Simulation summary

At the DFT (PBEsol) level, ScTiMn2 (P4/mmm) shows an atomic volume of 14 Å³ per atom. According to MACE-MPA-0 (machine-learned potential), ordered CaAuGa1.5Al0.5 (Cm) (under uniaxial strain of +1.2% in the [100] direction) has an atomic volume of 20 Å³ per atom. According to HSE06+D3, C6H5AsO3 (P21/m) (under 1 GPa pressure) has an atomic volume of 10 Å³ per atom. At the HSE06 hybrid DFT level, Sc5Ru4In (P4/mmm) shows an atomic volume of 17 Å³ per atom. At the DFT (PBEsol) level, HgSnGePAs (Pm) shows an atomic volume of 24 Å³ per atom. According to MACE-MPA-0+D3(BJ) (machine-learned potential), yttrium scandate (YScO3) (Pmn21) has an atomic volume of 12 Å³ per atom. According to PET-OMat-S (machine-learned potential), TbPdAl5 (P4/mmm) has an atomic volume of 19 Å³ per atom. At the GFN1-xTB (tight binding) level, ordered In0.25Al0.75As0.5P0.5 (P3m1) (under uniaxial strain of -1% in the [11-20] direction) shows an atomic volume of 23 Å³ per atom. Experimentally, unstrained Fe2P2O7 (P21/c) has a volume of 10.37 Å³/atom (296 K, diffraction). At the MACE-MPA-0 (machine-learned potential) level, ferrous pyrophosphate (Fe2P2O7) (C2/m) (under uniaxial strain of -0.5% in the [010] direction) (remark: doubtful: it relaxed to a cell whose proportions differ from the given one's by over 8%) shows an atomic volume of 12 Å³ per atom. At the r2SCAN meta-GGA level, VCo2Pb (Fm-3m) shows an atomic volume of 14 Å³ per atom. At the r2SCAN meta-GGA level, Cu4In2Sn (R-3m) (under 6 GPa pressure) shows an atomic volume of 16 Å³ per atom. According to DFT (PBEsol), Zr6C (P-31m) has an atomic volume of 20 Å³ per atom. According to TM, Bi2AsTe (R-3m) has an atomic volume of 29 Å³ per atom. When YNbO4 (C2/c) is measured, the volume is 12.36 Å³/atom (diffraction). At the HSE06 hybrid DFT level, tetragonal yttrium niobate (I41/a) shows an atomic volume of 12 Å³ per atom. According to DFT (PBEsol), Ta2MoO8 (Cmmm) has an atomic volume of 14 Å³ per atom. According to DFT-LDA, C4H6 (C2/m) (-2.25% biaxial strain in the (001) plane) has an atomic volume of 7 Å³ per atom. At the PET-OMat-S (machine-learned potential) level, MnRu2Ga (R-3m) shows an atomic volume of 13 Å³ per atom. At the DFT (PBEsol) level, Ti2WMoCo8 (P3m1) shows an atomic volume of 12 Å³ per atom. As measured, In2Si2O7 (C2/m) has a volume of 11.89 Å³/atom (300 K, diffraction). At the DFT (PBEsol) level, indium disilicate (In2Si2O7) (P21/m) shows an atomic volume of 12 Å³ per atom. In the lab, unstrained SiO2 (C2221) shows a volume of 15.08 Å³/atom (diffraction). According to DFT (PBEsol), orthorhombic tridymite (silica) (C2221) (+1.6% (010) biaxial strain) has an atomic volume of 16 Å³ per atom. At the DFT (PBEsol) level, ordered K2Cd0.5Zn0.5Sn (C2/m) (C2/m chemical order, 33% hetero-pairs) shows an atomic volume of 35 Å³ per atom. At the DFT (PBEsol) level, Pd7AgCuSn3 (Imm2) shows an atomic volume of 16 Å³ per atom. According to HSE06+D3, CH3Br (Cmc21) has an atomic volume of 14 Å³ per atom. At the r2SCAN meta-GGA level, ordered In0.75Ga0.25N (R-3m) shows an atomic volume of 12 Å³ per atom.